First-principles data

## SiSn in P63mc, +3% biaxial strain in the (0001) plane
PBEsol results
volume: 28.2 A^3/atom

## kyanite (Al<sub>2</sub>SiO<sub>5</sub>), (100)-plane biaxial strain: -1.2%
rigid-ion Morse (force field) results
volume: 8.9 A^3/atom
measured: unstrained Al2SiO5 (P-1): volume = 9.17 Å³/atom (diffraction)